Computed values

According to r2SCAN, InZnTiHf in P4mm has a Hf magnetic moment of 0.09 Bohr magnetons and a Ti magnetic moment of 0.88 Bohr magnetons.
According to r2SCAN+rVV10, FeVSe4 in Cm has a Fe magnetic moment of 1.80 Bohr magnetons and a V magnetic moment of -0.75 Bohr magnetons.
According to r2SCAN, TaAlEuO5 in C2/c has a Eu magnetic moment of 6.65 Bohr magnetons and a Ta magnetic moment of 0.04 Bohr magnetons.
At the r2SCAN+U level, NaPuMoO8Se in I-4 shows a Pu magnetic moment of 4.46 Bohr magnetons.
At the r2SCAN level, Pt2Co in I41/amd shows a Co magnetic moment of 2.28 Bohr magnetons.
At the r2SCAN level, Cu5Pd6Co in Immm shows a Co magnetic moment of 2.35 Bohr magnetons.
According to r2SCAN, Ni3Fe in P4/mmm has a Fe magnetic moment of 2.96 Bohr magnetons. In the lab, Ni3Fe (Cu3Au type, Pm-3m) shows an ordered moment of 2.99 μB (for Fe, ordered state).
At the r2SCAN+U level, NpPtCoO6 in P-31c shows a Co magnetic moment of 2.61 Bohr magnetons, a Np magnetic moment of 1.17 Bohr magnetons and an O magnetic moment of -0.03 Bohr magnetons.
According to r2SCAN+U, Na2CeNpCl8 in P-1 has a Ce magnetic moment of 1.00 Bohr magnetons and a Np magnetic moment of 3.66 Bohr magnetons.
At the r2SCAN+rVV10 level, CuTlK2Cl6 in I4/m shows a Cu magnetic moment of 0.09 Bohr magnetons.
At the r2SCAN level, TiSrAsO in P63mc shows a Ti magnetic moment of 0.52 Bohr magnetons and an As magnetic moment of -0.03 Bohr magnetons.
According to r2SCAN, Ni8MnSc3 in R3m has a Mn magnetic moment of 4.03 Bohr magnetons.
According to r2SCAN, Os2CeSi2 in I4/mmm has a Ce magnetic moment of 0.80 Bohr magnetons.
According to r2SCAN+rVV10, C14H26CuO20S2 in P-1 has a Cu magnetic moment of 0.75 Bohr magnetons.
According to r2SCAN, IrRhMnTi in F-43m has a Ti magnetic moment of 0.07 Bohr magnetons, a Mn magnetic moment of 3.95 Bohr magnetons, a Rh magnetic moment of 0.54 Bohr magnetons and an Ir magnetic moment of 0.36 Bohr magnetons.
According to r2SCAN, Pu2CuSrN4 in Cmcm has a Cu magnetic moment of -0.18 Bohr magnetons and a Pu magnetic moment of 3.43 Bohr magnetons.
According to r2SCAN, CdFeCr4S8 in F-43m has a Fe magnetic moment of -3.30 Bohr magnetons and a Cr magnetic moment of 2.75 Bohr magnetons.
At the r2SCAN+U level, CsMnF4 in P4/n shows a Mn magnetic moment of 3.29 Bohr magnetons. Experimentally, CsMnF4 (P4/n) has an ordered moment of 4 μB (for Mn, 2.2 K, neutron powder diffraction).
At the r2SCAN+rVV10 level, CoSeI in Pmmn shows a Co magnetic moment of 0.22 Bohr magnetons and a Se magnetic moment of -0.06 Bohr magnetons.
At the r2SCAN level, Sr3Ni2Zn2P4 in P-3m1 shows a Ni magnetic moment of 0.13 Bohr magnetons.
At the r2SCAN level, Au3Pd4Fe in P4/mmm shows a Fe magnetic moment of 3.57 Bohr magnetons and a Pd magnetic moment of 0.17 Bohr magnetons.
At the r2SCAN+U level, Np3RhTl2O12 in P1 shows a Rh magnetic moment of 0.49 Bohr magnetons.
At the r2SCAN+U level, Ni3O4 in Fd-3m shows an O magnetic moment of 0.20 Bohr magnetons.
At the r2SCAN+rVV10 level, C24H38N4NiO4P2S4 in P-1 shows a Ni magnetic moment of 1.48 Bohr magnetons.